Calculated properties

According to PBEsol, ZnCdHgO3 in P1, #1 has a density of 7.950 g/cm³, a mean distance to the nearest neighbour of 2.042 Å, a lattice constant a of 5.905 Å, a lattice constant b of 5.987 Å, a lattice constant c of 6.079 Å and a mean distance from Cd to its 4 nearest neighbours of 2.188 Å.

At the PBEsol level, SiO2 in P21/c shows a lowest optical phonon at the zone centre (negative if imaginary) of 17.94 cm⁻¹, a mean electronic relative permittivity of 2.275 and a long-wavelength refractive index (mean over directions) of 1.508. In the lab, SiO2 (phase not stated) shows an electronic permittivity of 2.3 (square of refractive index). In the lab, SiO2 (quartz, P3121) shows a refractive index of 1.543 (single crystal, at 755 nm).

According to PBEsol, ordered TiAuCuIn0.5Al0.5 in P-4m2, #115 has a density of states within about 0.2 eV of the Fermi level of 0.519 states/eV per atom.

At the r2SCAN level, ordered Ti0.5Zr0.5SnP in P4mm, #99 shows a density of 6.076 g/cm³, a mean distance to the nearest neighbour of 2.630 Å, a lattice constant a of 3.840 Å, a lattice constant c of 8.125 Å and a mean distance from the P site to its 5 nearest neighbours of 2.738 Å.

At the rVV10 level, Sb3AsO2S4 in Cm, #8 (remark: doubtful) shows a hole mass (harmonic mean over directions) of 1.772 m_e.

At the vdW-DF3-opt1 level, Ti4ZnInO2 in P-6m2, #187 shows a volume of 13 Å³ per atom.

According to HSE06, BaHSBr in P63mc has a volume of 30 Å³ per atom.

At the LDA level, YPtSb in F-43m (-0.75% uniaxial strain along [111]) (remark: doubtful: the gap is so narrow that the bands may be crossed or inverted) shows a computed band gap of 0.0 eV. Experimentally, unstrained YPtSb (F-43m) has a band gap of 0.16 eV (high-temperature resistivity).

According to PBEsol, In2AlP2As in P3m1, #156 (remark: doubtful) has a static dielectric constant of 14.

At the PET-OMat-S (machine-learned potential) level, ordered In0.25Ga0.75P0.25Sb0.75 in P3m1, #156 (ε_[0001] = +1%, uniaxial) shows an energy relative to the unstrained cell of 0.724 meV/atom and a uniaxial stress, positive in tension of 0.784 GPa.

According to rev-vdW-DF2, alpha-oxygen (external pressure of 3 GPa) has a lowest optical phonon at the zone centre (negative if imaginary) of 47.40 cm⁻¹.

At the PBEsol level, Mg2Pb4S5Se in Pmm2 (remark: without LO-TO splitting) shows a highest zone-center phonon of 297 cm⁻¹.

At the PBEsol level, Sc2SbBi in P63/mmc, #194 (+1.5% (0001) biaxial strain) shows a density of states within about 0.2 eV of the Fermi level of 0.237 states/eV per atom, an energy relative to the unstrained cell of 3.554 meV/atom and a mean in-plane stress, positive in tension of 1.403 GPa.

At the PBEsol+D3(BJ) level, H5NCl2 in Imm2 shows a formation energy of -0.8 eV per atom.

At the r²SCAN+rVV10 level, Ti2MoAl5 in Pmm2, #25 shows a volume of 15 Å³ per atom.

At the PBEsol level, ordered In0.6Al0.4P0.8Sb0.2 in R3m, #160 (+1.5% (0001) biaxial strain) shows a density of states within about 0.2 eV of the Fermi level of 0.043 states/eV per atom, an energy relative to the unstrained cell of 4.222 meV/atom and a mean in-plane stress, positive in tension of 1.833 GPa.

According to r2SCAN, Ca2SrTi2O7 in I4/mmm, #139 has a hole mass (harmonic mean over directions) of 1.289 m_e.

At the PET-OMAD-S (machine-learned potential) level, Cu3PSe4 (copper selenophosphate) in P-43m, #215 (remark: without LO-TO splitting) shows a highest zone-center phonon of 331 cm⁻¹.

According to r2SCAN, Be3ZnSe4 in Amm2, #38 (remark: without LO-TO splitting) has a highest zone-center phonon of 557 cm⁻¹.

At the PBEsol level, Ga2Al2N3P in Cmm2, #35 (+0.5% (001) biaxial strain) (remark: without LO-TO splitting) shows a highest zone-center phonon of 593 cm⁻¹.

According to SOGGA, AgSnP in R3m, #160 has a computed band gap of 0.5 eV.

According to SevenNet-0 (machine-learned potential), GdGa3O6 in C2/m has a shear modulus (Hill average) of 52.85 GPa, a Young's modulus (Hill average) of 138.3 GPa, a highest zone-centre vibration of the computed cell of 723.3 cm⁻¹, a Poisson's ratio (Hill average) of 0.308, a longitudinal speed of sound in a polycrystal of 5.667 km/s and a transverse speed of sound in a polycrystal of 2.985 km/s.

At the PBEsol level, LuAlB2O6 in R-3, #148 shows a formation energy of -3.0 eV per atom.

According to PBE0-1/3, GaAlSSe2 in Cc, #9 (-4.5% (001) biaxial strain) has a computed band gap of 4.4 eV.

At the r2SCAN level, ordered AlP0.2As0.8 in I-4m2, #119 (remark: doubtful) shows an electron effective mass of 0.34 electron masses.

According to r2SCAN, AlPS2Se2 in P1, #1 has a hole mass (harmonic mean over directions) of 0.955 m_e, a shear modulus (Hill average) of 16.45 GPa, a Young's modulus (Hill average) of 40.35 GPa, a Poisson's ratio (Hill average) of 0.226 and a longitudinal speed of sound in a polycrystal of 3.855 km/s.

According to r2SCAN, Ba2La4SO7 in R3m, #160 has an electron effective mass of 0.99 electron masses.

According to PBEsol, tetragonal YNbO4 in I41/a (+0.75% uniaxial strain along [001]) has an energy relative to the unstrained cell of 0.394 meV/atom and a uniaxial stress, positive in tension of 1.381 GPa.

According to r2SCAN, GaAl2N3 in Immm, #71 has a bulk modulus of 267 GPa.

According to r²SCAN-L, CrAu5 in Cmmm (-1.5% biaxial strain in the (001) plane) has a magnetic moment of 0.0 μB per atom.

At the PBEsol level, La3Ni2O6 (La-326) in I4/mmm, #139 shows a formation energy of -2.6 eV per atom.

At the r2SCAN level, ordered Ba0.75Ca0.25AgSn in C2, #5 shows a mean distance from Ba to its 12 nearest neighbours of 3.561 Å and a mean distance from Ca to its 12 nearest neighbours of 3.483 Å.